First-principles data

formula  space group  case  method  remark  result  expt.
SnGeSi6  Pmm2  C dopant on a Ge site (CGe), 1 of 4 replaced  DFT-HSE06  -  substitution energy 1.8 eV  -
V3CrFe10  Amm2  -  DFT-r2SCAN  doubtful  net magnetic moment 1.5 μB/atom  -
vacancy-ordered double perovskite rubidium hexachlorozirconate  -  -  sX-LDA  -  calculated band gap 4.6 eV  -
YPt2In  -  (010) film, ~9 Å thick, indexed on the ordered crystal's axes, outermost In replaced by Al  DFT-PBEsol  -  work function 3.8 eV  -
InGa4AlSb6  P2  neutral vacant Ga site (VGa) (site 1 of 2), 24-atom host supercell, chemical potentials taken from the elemental phases  DFT-HSE06  doubtful: it includes the strain energy of another functional's geometry  formation energy 3.0 eV  -
CaY3Al8  R3m  Ga dopant on an Al site (GaAl) (site 3 of 4), 1 of 32 replaced  mBEEF  -  density of states within about 0.4 eV of the Fermi level 0.487 states/eV per atom  -
Ta2AgPd3Cu2  I4/mmm  -  MACE-MPA-0 (machine-learned potential)  -  transverse speed of sound in a polycrystal 2.054 km/s; elastic Debye temperature 276.1 K  -
ScBiO4  Cmmm  -  DFT-PBEsol  -  bulk modulus 159 GPa  -
cadmium iodide  -  neutral vacant I site (VI) in a sheet, 36-atom supercell  r2SCAN+rVV10  -  work function 3.7 eV  -
niobium gallium carbide MAX phase  -  Ge dopant on a C site (GeC), 1 of 8 replaced  PET-MAD-S 1.6 (machine-learned potential)  -  substitution energy 3.8 eV  -
In2Al5GaTe4S4  Cm  -  rVV10  -  formation energy -0.5 eV/atom  -
K2MgH4Cr2O10  P-1  Se substituting for O (site 2 of 5), 1 in 20  DFT-HSE06  -  lattice constant a 5.843 Å; lattice constant b 6.680 Å; lattice constant c 7.772 Å; mean distance from the doped site to its nearest neighbour 2.201 Å; change in volume per atom 6.612 %  -
CsGaH4  Pnma  (100) surface plane, slab thickness = 9.9 Å  DFT-HSE06  doubtful: the cells may differ in a second way, such as a distortion that only some of them made, so their differences needn't come from the stated change  calculated band gap 5.8 eV  -
lanthanum orthoantimonate  I4_1/a  (001) surface plane, slab thickness = 8.7 Å  DFT-HSE06  -  surface energy 0.8 J/m2  -
MnCo2Ge  Fm-3m  -  WC  -  density of states within about 0.4 eV of the Fermi level 0.405 states/eV per atom; spin polarisation near the Fermi level 61.77 %; largest spin moment on one atom 2.915 μB  ordered moment = 3.25 μB (for Mn, XMCD)
YTa3N6  P2_1/m  -  DD-r2SCANH  -  calculated widest gap near the Fermi level 1.313 eV; calculated gap between filled and empty levels 1.313 eV  -